DFT results

MS-B86bl predicts that TiSi2C3 in Pmm2 has a formation energy of -0.11 eV/atom.
DFT-r2SCAN gives B2 AlCo (remark: doubtful) a volume of 11.3 Å³/atom.
Measurements on unstrained Cu3AsS4 (Pmn21) find a volume of 18.37 Å³/atom (diffraction). r2SCAN+rVV10 predicts that luzonite Cu$_3$AsS$_4$ (ε_[100] = +3%, uniaxial) has a volume of 18.0 Å³/atom.
PBE0-1/3+SOC gives Pb4SnSe5 in C2/m (remark: doubtful: differences from other cells or methods may come from unequal k-meshes, smearings or other settings) a calculated band gap of 0.67 eV.